crystal  space group  case  theory  remark  computed band gap [eV]  experiment
dolomite-type MgB2SnO6  -  -  mBJ  -  5.1  -
Ag2TaNbO6  Fm-3m  -  DFT-r2SCAN  -  2.1  -
4H-silicon carbide  P6_3mc  -0.8% biaxial strain parallel to (0001)  GFN1-xTB (tight binding)  -  2.4  unstrained SiC (4H, P63mc): band gap = 3.3 eV
In5GaAs6  Cm  +3.6% biaxial strain parallel to (001)  DFT-HSE06  doubtful: the step to a band edge, which was taken from another method's bands, may not hold here  0.2  -
PtZrSnSe6  -  freestanding sheet, same cell size and shape as HfZrSnSe6  HSEsol  -  1.3  -
TiRu3O8  C2/m  uniaxial strain ∥ [001]: -3%  DFT-r2SCAN  -  0.0  -
K2TaNbO6  Pmm2  -  HSE06@PBE  -  3.7  KTa0.5Nb0.5O3 (alloy): band gap = 3.6 eV
Sn2HfGeN4  Cm  -  HSE06@PBE  -  1.9  -
indium phosphide  -  -  GW (G0W0@PBEsol)  -  0.9  band gap = 1.35 eV (300 K)
CdSiO3  Pmn21  at 2 GPa  MS2  -  2.0  CdSiO3 (P21/c) at ambient pressure: band gap = 5.1 eV (powder, 10 K, synchrotron UV-VUV luminescence excitation edge)
Rb2Ni3S4  Fmmm  uniaxial strain ∥ [010]: -2.25%  BLYP  -  0.8  -
Ni3Cu5  P2/m  -  revTPSS  -  0.0  -
Cd6S3Se2Te  P3m1  -  DFT-HSE06  -  0.7  -
copper(II) bromide  -  freestanding sheet  DFT-PBEsol  -  0.0  -
Sc2InGaO6  P-3m1  -  WC  -  1.9  -
Zr8Mo4CN3  P-3m1  at p = 8 GPa  r²SCAN+SOC  -  0.0  -